First-principles data

Crystal & Symmetry & Case & Functional & Remark & Result & measured \\
\hline
GeBi2Te4 & R-3m & external pressure of 1.5 GPa & rev-vdW-DF2 & - & change in volume -3.671 % & - \\
Al5InN4As2 & Cm & uniaxial strain ε = -2.4% along [001] & PBEsol & - & volume 14.5 Å³/atom & - \\
TiWSn6 & C2/m & - & PBE & - & formation energy 0.35 eV/atom & - \\
NaTaO3 (sodium tantalum oxide) & R-3 & - & PET-MAD-S 1.6+D3(BJ) (machine-learned potential) & without LO-TO splitting & highest zone-center phonon frequency 772 cm-1 & - \\
HfWO5 & I4mm & - & PBEsol & - & volume 19.2 Å³/atom & - \\
CdHgZn2S4 & P1 & P1 ordering, 58% unlike pairs & PET-OMat-S (machine-learned potential) & - & transverse speed of sound in a polycrystal 2.149 km/s; elastic Debye temperature 251.4 K & - \\
In6NAs5 & P3m1 & - & PBE+D3(BJ) & doubtful: it includes the strain energy of another functional's geometry & formation energy -0.02 eV/atom & - \\
BAlAsSb & Pmm2 & - & MACE-MPA-0 (machine-learned potential) & doubtful: it relaxed to a cell whose proportions differ from the given one's by over 8% & lowest optical phonon at the zone centre (negative if imaginary) 85.14 cm⁻¹ & - \\
Na2TaNbO6 & P4/mmm & - & SevenNet-0 (machine-learned potential) & - & formation energy -2.55 eV/atom & - \\
Cs2Na2Sb2O5 & Cm & ε_biax = +1% in the (010) plane & PBE & - & computed smallest direct gap 2.863 eV & - \\
ScGaAl2N4 & P-42m & at 5 GPa & PBEsol & - & volume 11.3 Å³/atom & - \\
Ga3PAs2 & P3m1 & P3m1 ordering, 17% unlike pairs & LDA & - & energy relative to the P63mc order -0.036 meV/atom & - \\
BeCdSi2P4 & I-4 & at 16 GPa & PET-OMat-S (machine-learned potential) & - & volume 16.6 Å³/atom & - \\
CaMgFeH6 & F-43m & - & r²SCAN & - & Poisson's ratio (Hill average) 0.220; longitudinal speed of sound in a polycrystal 7.042 km/s; transverse speed of sound in a polycrystal 4.222 km/s; elastic Debye temperature 686.8 K & - \\
ordered W0.5Mo0.5S2 & - & two-dimensional crystal, +0.75% equibiaxial in-plane strain & GFN1-xTB (tight binding) & without LO-TO splitting & highest zone-center phonon frequency 428 cm-1 & - \\
GaBS2 & P-6m2 & ε_biax = +1.2% in the (0001) plane & LDA & - & volume 16.8 Å³/atom & - \\
bct tin & I4/mmm & initial structure: I4/mmm & PBEsol & - & volume 26.2 Å³/atom & volume = 29.51 Å³/atom (diffraction) \\
PtAgNiAl & Pmmm & - & PET-OMat-S (machine-learned potential) & - & shear modulus (Hill average) 61.81 GPa; Young's modulus (Hill average) 164.3 GPa; Poisson's ratio (Hill average) 0.329; longitudinal speed of sound in a polycrystal 4.638 km/s; transverse speed of sound in a polycrystal 2.343 km/s; elastic Debye temperature 322.0 K & - \\
In4SiGe3O14 & R-3m & uniaxial strain ε = -1% along [1-100] & PBE & doubtful & hole mass (harmonic mean over directions) 4.016 m_e & - \\
2H-Si0.5Ge0.5 & - & - & r²SCAN & doubtful: it includes the strain energy of another functional's geometry & formation energy 0.04 eV/atom & - \\
ordered ZrS1.5Se0.5 & P3m1 & - & LDA & - & hole mass (harmonic mean over directions) 0.284 m_e & - \\
Rh3FeO6 & Cmmm & - & PBE+U & - & formation energy -1.26 eV/atom & - \\
MgSc2N2F2 & F-43m & - & r²SCAN & doubtful & hole mass (harmonic mean over directions) 2.279 m_e & - \\
KNaZn2F6 & Fm-3m & - & PBE & - & lattice constant a 8.193 Å; density 3.706 g/cm³; mean distance to the nearest neighbour 2.218 Å; shortest distance from K to its first shell of neighbours 2.897 Å; longest distance from K to its first shell of neighbours 2.897 Å & - \\